| Formula | Symmetry | Case | lab value | Method | Result |
|---|---|---|---|---|---|
| ZnMoO4 | I41/a, no. 88 | at 8 GPa | ZnMoO4 (P-1) at ambient pressure: density = 4.34 g/cm³ | DFT-r2SCAN | lattice parameter a 4.770 Å; unit cell dimension c 10.88 Å; D_calc 6.044 g cm⁻³; average nearest-neighbor distance 1.826 Å; shortest O–neighbor distance in the first coordination shell 1.786 Å; longest O–neighbour distance in the first coordination sphere 1.786 Å |
| Mg3ZnCd | Imm2 | - | - | DFT-r2SCAN | lattice parameter a 4.613 Å; unit-cell edge length b 7.948 Å; unit cell dimension c 5.669 Å; D_calc 4.006 g cm⁻³; average nearest-neighbor distance 2.736 Å; shortest Mg–neighbor distance in the first coordination shell 2.704 Å |
| KMg2Cd2P3 | R-3m, no. 166 | - | - | DFT-HSE06 | lattice parameter a 4.323 Å; unit cell dimension c 35.47 Å; D_calc 3.517 g cm⁻³; average nearest-neighbor distance 2.657 Å |
| Mg2NF | I41/amd, no. 141 | +1% equibiaxial strain in (110) | unstrained Mg2NF (tetragonal, I41/amd): a = 4.186, c = 10.042 Å (powder X-ray diffraction), density = 3.07 g/cm³ (X-ray density, powder X-ray diffraction) | DFT-PBEsol | lattice parameter a 4.195 Å; unit cell dimension c 10.12 Å; D_calc 3.046 g cm⁻³; average nearest-neighbor distance 2.131 Å; shortest Mg–neighbor distance in the first coordination shell 2.131 Å; longest Mg–neighbour distance in the first coordination sphere 2.150 Å |
| SrCaO2 | I41/amd, no. 141 | uniaxial strain ∥ [110]: +3% | - | DFT-r2SCAN | lattice parameter a 5.057 Å; unit cell dimension c 9.866 Å; D_calc 4.207 g cm⁻³; average nearest-neighbor distance 2.410 Å; shortest Sr–neighbor distance in the first coordination shell 2.531 Å; longest Sr–neighbour distance in the first coordination sphere 2.564 Å |
| YAgTe2 | P-3m1, no. 164 | - | YAgTe2 (trigonal, CuScS2 type, P3m1): density = 6.6 g/cm³ (X-ray) | DFT-HSE06 | lattice parameter a 4.350 Å; unit cell dimension c 7.054 Å; D_calc 6.493 g cm⁻³; average nearest-neighbor distance 3.061 Å |
| SiGe7 | P-4m2, no. 115 | - | - | DFT-HSE06 | lattice parameter a 4.000 Å; unit cell dimension c 11.28 Å; D_calc 4.939 g cm⁻³; average nearest-neighbor distance 2.441 Å; shortest Ge–neighbor distance in the first coordination shell 2.420 Å; longest Ge–neighbour distance in the first coordination sphere 2.458 Å |
| In2Al2PSbAs2 | Pm, no. 6 | - | - | DFT-r2SCAN | lattice parameter a 5.954 Å; unit-cell edge length b 4.222 Å; unit cell dimension c 8.385 Å; D_calc 4.618 g cm⁻³; average nearest-neighbor distance 2.509 Å; lattice parameter β (conventional cell) 90.02 ° |
| AgC2N3 | Pnma, no. 62 | -1% equibiaxial strain in (001) | AgC2N3 (Pnma): a = 16.133, b = 3.612, c = 5.983 Å (diffraction, on the paper's own axes) | DFT-r2SCAN | lattice parameter a 15.88 Å; unit-cell edge length b 3.505 Å; unit cell dimension c 6.297 Å; D_calc 3.295 g cm⁻³; average nearest-neighbor distance 1.336 Å; shortest C–neighbor distance in the first coordination shell 1.166 Å |
| FrYSe2 | R-3m | -0.8% uniaxial strain along [11-20] | - | DFT-HSE06 | lattice parameter a 4.260 Å; unit cell dimension c 25.49 Å; D_calc 5.874 g cm⁻³; average nearest-neighbor distance 3.084 Å; shortest Fr–neighbor distance in the first coordination shell 3.651 Å; longest Fr–neighbour distance in the first coordination sphere 3.652 Å |
| YPt2Cu | I4/mmm | - | - | DFT-r2SCAN | lattice parameter a 4.136 Å; unit cell dimension c 7.918 Å; D_calc 13.31 g cm⁻³; average nearest-neighbor distance 2.863 Å |
| ScAgSe2 | P-3m1 | at 3 GPa | ScAgSe2 (orthorhombic, AgErSe2 type, P212121) at ambient pressure: density = 5.33 g/cm³ (X-ray density) | DFT-PBEsol | lattice parameter a 3.807 Å; unit cell dimension c 6.394 Å; D_calc 6.430 g cm⁻³; average nearest-neighbor distance 2.699 Å; shortest Ag–neighbor distance in the first coordination shell 2.757 Å; longest Ag–neighbour distance in the first coordination sphere 2.757 Å |